Computed values

[GGA-PBEsol] orthorhombic RbUAuTe3 (Cmcm): net magnetic moment μ = 0.3 Bohr magnetons per atom
[HSE] Y6Ru5Ag, (001) film, about 7 Å thick ({110} on the underlying cubic axes), with Fe for the outermost Ru: net magnetic moment μ = 0.7 Bohr magnetons per atom
[DFT-LDA] tetragonal CoAlGe(100) surface (P4/nmm), t_film = 5.8 Å: net magnetic moment μ = 0.1 Bohr magnetons per atom
[DFT-LDA] orthorhombic IrNi5 (Amm2): net magnetic moment μ = 0.6 Bohr magnetons per atom
[r2SCAN-L] Fe3Ge (Pm-3m): net magnetic moment μ = 1.7 Bohr magnetons per atom [experiment: saturation moment per atom 1.65 μB (cubic L1_2 (ε1), 0 K)]
[mBEEF] orthorhombic Mg4Sc4CoNi (Cmmm): net magnetic moment μ = 0.2 Bohr magnetons per atom
[GGA-PBEsol] monoclinic RuCo2Ni2(001) surface (C2/m), t_film = 10.6 Å: net magnetic moment μ = 0.8 Bohr magnetons per atom
[HSE] Fe3Ni4Al (I4/mmm) (remark: doubtful: the cells may be in different spin or electronic states, so their differences needn't come from the stated change): net magnetic moment μ = 1.4 Bohr magnetons per atom
[r²SCAN] tetragonal Sc4CoNi3(110) surface (P4/mmm), t_film = 4.4 Å: net magnetic moment μ = 0.0 Bohr magnetons per atom
[r2SCAN+SOC] gamma-manganese(II) selenide(10-10) surface, t_film = 3.6 Å (remark: not the ground state): net magnetic moment μ = 2.5 Bohr magnetons per atom
[r²SCAN] rhombohedral FeCoPtNi (R3m): net magnetic moment μ = 1.5 Bohr magnetons per atom [experiment: Fe0.25Co0.25Ni0.25Pt0.25 (alloy, Fm-3m): saturation moment per atom 1.464 μB (magnetization isotherm at 50 K)]
[r²SCAN] BaCrS2 (P4/nmm), (100) surface, 9.1 Å film: net magnetic moment μ = 1.0 Bohr magnetons per atom